cubic Fe (space group Fm-3m, #225); LDA; density of electronic states g(E) within roughly 0.2 eV on either side of the Fermi level 1.573 states/eV per atom; mean Fermi velocity ⟨vF⟩ 3.876 10⁵ m/s; GH 198.2 GPa; isotropic Young's modulus in the Voigt–Reuss–Hill (VRH) scheme 498.7 GPa; elastic stiffness coefficient c11 504.6 GPa; elastic stiffness coefficient c12 262.9 GPa; vs expt.: Fe (Im-3m): Young's modulus = 197 GPa (298 K); Fe (α, bcc, Im-3m): shear modulus = 84 GPa
TaNbSe3 (space group P21/m), -3% uniaxial strain along [010]; PBE; density of electronic states g(E) within roughly 0.2 eV on either side of the Fermi level 0.403 states/eV per atom; E_strain 7.900 meV/atom; uniaxial stress (tension positive) -4.329 GPa
RuCoSi4 (space group R-3m), at 12 GPa; PET-OMat-S (machine-learned potential); volume 13.2 Å3/atom
monoclinic CuInF4 (copper indium fluoride) (space group C2/m, #12), -0.8% equibiaxial strain in (001); LDA (VWN) (remark: doubtful: the gap is so narrow that the bands may be crossed or inverted); computed Eg (direct) 0.141 eV
tetragonal ZrHfO4 (zirconium hafnium oxide) (space group P-4m2, #115); GW (G₀W₀@PBEsol); computed Eg (direct) 6.142 eV
tetragonal Al2Ga2PAs3 (space group P-4m2, #115), +1% equibiaxial strain in (001); r2SCAN; unit-cell edge length a 4.019 Å; unit cell dimension c 11.12 Å; crystal density 4.154 g/cm^3; average nearest-neighbour interatomic distance 2.436 Å; shortest Al–neighbor distance in the first coordination shell 2.405 Å; longest center-to-vertex distance in the Al coordination polyhedron 2.454 Å
hexagonal ZrSe (zirconium selenide) (space group P63/mmc, #194), lattice parameters set to ZrTe values; r2SCAN; min. optical phonon freq. at Γ (imag. as negative) 109.5 cm^-1
tetragonal Pb2MoWO8 (lead molybdenum tungsten oxide) (space group I-4, #82); PBE; electron band mass 1.28 m_e
β-SrSi2 (space group I41/amd), +1.5% biaxial strain in the (001) plane; PBE; volume 23.6 Å3/atom; vs expt.: unstrained SrSi2 (I41/amd): volume = 22.63 Å³/atom (diffraction)
M'-TaYO4 (space group P2/c, #13), +1.6% biaxial strain in (001), no Poisson relaxation; HSE06@PBE; computed Eg 5.99 eV; vs expt.: TaYO4 (P2/c): optical gap = 5.1 eV (at an unstated temperature, from absorption and luminescence, on a powder)
rhombohedral Li2GeMoO6 (space group R-3, #148), [11-20]–[1-100] shear strain: +4.5%; optB88-vdW; E_strain 6.891 meV/atom; shear component of the stress tensor 4.936 GPa
trigonal In2GaAlO4 (indium gallium aluminum oxide) (space group P-3m1, #164); MACE-MPA-0 (machine-learned potential); volume 13.0 Å3/atom
Co3Ni4Si4 (space group P3m1); PBEsol; crystal density 7.174 g/cm^3; average nearest-neighbour interatomic distance 2.280 Å; unit-cell edge length a 3.815 Å; unit cell dimension c 9.623 Å; average Si-site bond length (first coordination sphere) 2.428 Å
PtTe2 (platinum telluride), 2D slab, uniaxially strained by +2.25% along a shortest lattice vector, transverse dimensions unchanged; PET-MAD-S 1.6 (machine-learned potential); E_strain 3.764 meV/atom; σ2D (uniaxial, tensile positive) 1.153 N/m
Ni3Pd3Sn2 (space group Pmm2); LDA (remark: doubtful: it includes the strain energy of another functional's geometry); heat of formation -0.32 eV/atom
orthorhombic PbRu3O8 (lead ruthenium oxide) (space group Cmmm, #65), -1% equibiaxial strain in (001); PBE; density of electronic states g(E) within roughly 0.4 eV on either side of the Fermi level 0.604 states/eV per atom; E_strain 1.977 meV/atom; half-trace of the in-plane stress tensor (compression negative) -2.577 GPa
CdGeP2 chalcopyrite; HSE06@PBE; computed Eg (direct) 1.623 eV; vs expt.: band gap = 1.72 eV
cubic Li-Rh-Sc compound LiRhSc2 (space group Fm-3m, #225); WC; density of electronic states g(E) within roughly 0.2 eV on either side of the Fermi level 0.634 states/eV per atom; mean Fermi velocity ⟨vF⟩ 3.986 10⁵ m/s
tetragonal SI2 (space group P42/mnm, #136); LDA; volume 34.9 Å3/atom
rock-salt VC (space group Fm-3m, #225); revPBE; volume 9.1 Å3/atom; vs expt.: volume = 9.14 Å³/atom (diffraction)
orthorhombic Ga3PAsSb (space group Imm2, #44); r²SCAN+rVV10; harmonic average of the effective mass of holes over crystal directions 0.127 m_e
cubic CuInIr4O8 (copper indium iridium oxide) (space group F-43m, #216), +2.4% axial strain along [110] at fixed cross-section; LDA; density of electronic states g(E) within roughly 0.4 eV on either side of the Fermi level 0.376 states/eV per atom
cubic InN (indium nitride) (space group F-43m, #216), -2% equibiaxial strain in (001); PBE+D3(BJ) (remark: without LO-TO splitting); highest phonon wavenumber at q = 0 (without LO–TO splitting) 474 cm^-1; vs expt.: InN (F-43m): highest zone-centre phonon = 457 cm⁻¹ (film, Raman scattering)
Ba2VTaO6 (space group P4/mmm); MACE-MPA-0 (machine-learned potential); GH 75.88 GPa; isotropic Young's modulus in the Voigt–Reuss–Hill (VRH) scheme 193.4 GPa; elastic stiffness coefficient c11 259.0 GPa; elastic stiffness coefficient c12 102.6 GPa; elastic stiffness coefficient c13 99.30 GPa; elastic stiffness coefficient c33 184.7 GPa